Calculated properties

Task: estimate the DFT-PBEsol result for Pb3Zn2S2Te3 (Cm).
Answer: computed band gap E_g 0.50 eV

Q: What does PBEsol+SOC give for hexagonal Gd2O3 (P-3m1)?
A: The computed band gap E_g is 2.88 eV.
Measurements on Gd2O3 (Ia-3) find a band gap of 5.3 eV (approximate).

Q: What does HSEsol give for CdZnTe2 (P-4m2) (+3% uniaxial strain along [110], other dimensions held)?
A: The computed band gap E_g is 1.43 eV.

Q: What does BEEF-vdW give for Nb2Ir2In (P4/mbm)?
A: The computed band gap E_g is 0.00 eV.

Task: estimate the HSE03 result for rhombohedral Al₃Te₂ (No. 166).
Answer: computed band gap E_g 0.00 eV

Q: What does DFT-HSE06 give for Zn3SeTe2 (C222) (+0.75% biaxial strain in the (001) plane)?
A: The computed band gap E_g is 1.09 eV.

Task: estimate the PBEsol0 result for monoclinic Be₂Se₃Zn (No. 9).
Answer: computed band gap E_g 4.13 eV

Task: estimate the DFT-HSE06 result for monoclinic O₄ScTa (No. 4) (applied [100]–[010] shear of +3%).
Answer: computed band gap E_g 4.67 eV

Q: What does TASK give for triclinic ordered AgAlS₀.₅Te₁.₅ (No. 1) (P1 ordered phase, 50% dissimilar pairs)?
A: The computed band gap E_g is 2.59 eV.

Q: What does DFT-r2SCAN give for tetragonal CoCrPt₆ (No. 99)?
A: The computed band gap E_g is 0.00 eV.

Q: What does DFT-PBEsol give for orthorhombic Ce₂FeGe₄ (No. 38) (ε_[100] = -1%, uniaxial)?
A: The computed band gap E_g is 0.00 eV.

Q: What does DFT-r2SCAN give for monoclinic As₃HfNi₄PTiZr (No. 6)?
A: The computed band gap E_g is 0.00 eV.

Task: estimate the DFT-HSE06 result for cubic CoV₃ (No. 223) (ε_[110] = +3%, uniaxial).
Answer: computed band gap E_g 0.00 eV

Q: What does DFT-PBEsol give for triclinic Ag₂Mo₂O₇ (No. 2) (biaxially strained by +1% in the (100) plane)?
A: The computed band gap E_g is 1.24 eV.
Measurements on unstrained Ag2Mo2O7 (P-1) find a band gap of 2.63 eV (diffuse reflectance).

Task: estimate the r2SCAN+D3(BJ) result for trigonal Mo₂Se₈TiW (No. 156) (ε_[112̄0] = +3.6%, uniaxial).
Answer: computed band gap E_g 0.00 eV

Task: estimate the DFT-HSE06 result for monoclinic Ag₂MgS₂Se₂Si (No. 5).
Answer: computed band gap E_g 2.22 eV

Q: What does HSE12 give for A15 GeV₃ (No. 223) (applied [001]–[110] shear of +3.38%)?
A: The computed band gap E_g is 0.00 eV.
Experimentally, unstrained GeV3 (A15, Pm-3n) has a band gap of 0 eV (a metal, no gap).

Task: estimate the DD-r2SCANH result for orthorhombic CSe₂ (No. 64) (under an applied pressure of 1.5 GPa).
Answer: computed band gap E_g 2.63 eV

Q: What does HLE16 give for trigonal Al₂Ca₂Se₅ (No. 164)?
A: The computed band gap E_g is 1.32 eV.

Task: estimate the DFT-PBEsol result for orthorhombic ordered Ba₀.₅Sr₀.₅NiZnGe₂ (No. 21) (under an applied pressure of 4 GPa).
Answer: computed band gap E_g 0.00 eV

Q: What does DFT-HSE06 give for wurtzite InP (applied [0001]–[11̄00] shear of +2.25%)?
A: The computed band gap E_g is 1.44 eV.
Experiment gives InP (P63mc) a band gap of 1.42 eV (nanostructure, 300 K, photoluminescence).

Task: estimate the DFT-PBEsol result for tetragonal zircon BiVO4 (I41/amd) (+1.6% biaxial strain in the (100) plane).
Answer: computed band gap E_g 2.57 eV

Q: What does evGW0@r2SCAN give for hexagonal CdMgSe₃Zn (No. 186) (under an applied pressure of 1.5 GPa)?
A: The computed band gap E_g is 2.53 eV.

Task: estimate the MS0 result for Si (Ia-3) (+1.2% uniaxial strain along [001]).
Answer: computed band gap E_g 0.00 eV
In the lab, unstrained Si (Ia-3) shows a band gap of 0.03 eV (far-infrared transmission).

Task: estimate the optB86b-vdW result for cubic LaMg₅ (No. 216).
Answer: computed band gap E_g 0.00 eV

Q: What does DFT-PBEsol give for hexagonal IrNi₅ (No. 189)?
A: The computed band gap E_g is 0.00 eV.

Task: estimate the HISS result for trigonal Hf₃N₆RuZr₂ (No. 156).
Answer: computed band gap E_g 0.00 eV

Q: What does DFT-HSE06 give for monoclinic Ge₂Li₂Se₃ (No. 12)?
A: The computed band gap E_g is 1.40 eV.

Task: estimate the DSH result for C14H10N4O4 (P-1) (at 1.5 GPa).
Answer: computed band gap E_g 6.14 eV

Task: estimate the DD-RSH-CAM result for C8O4S2 (Pnnm) (on the lattice of C8O4Se2).
Answer: computed band gap E_g 3.80 eV

Q: What does DFT-r2SCAN give for Mg2PN3 (Cmc21) (-0.75% uniaxial strain along [001])?
A: The computed band gap E_g is 4.36 eV.
As measured, unstrained Mg2PN3 (Cmc21) has a band gap of 5.0 eV (powder, diffuse reflectance).

Q: What does LAK give for half-Heusler CuMgSb (biaxially strained by +1.5% in the (001) plane)?
A: The computed band gap E_g is 0.00 eV.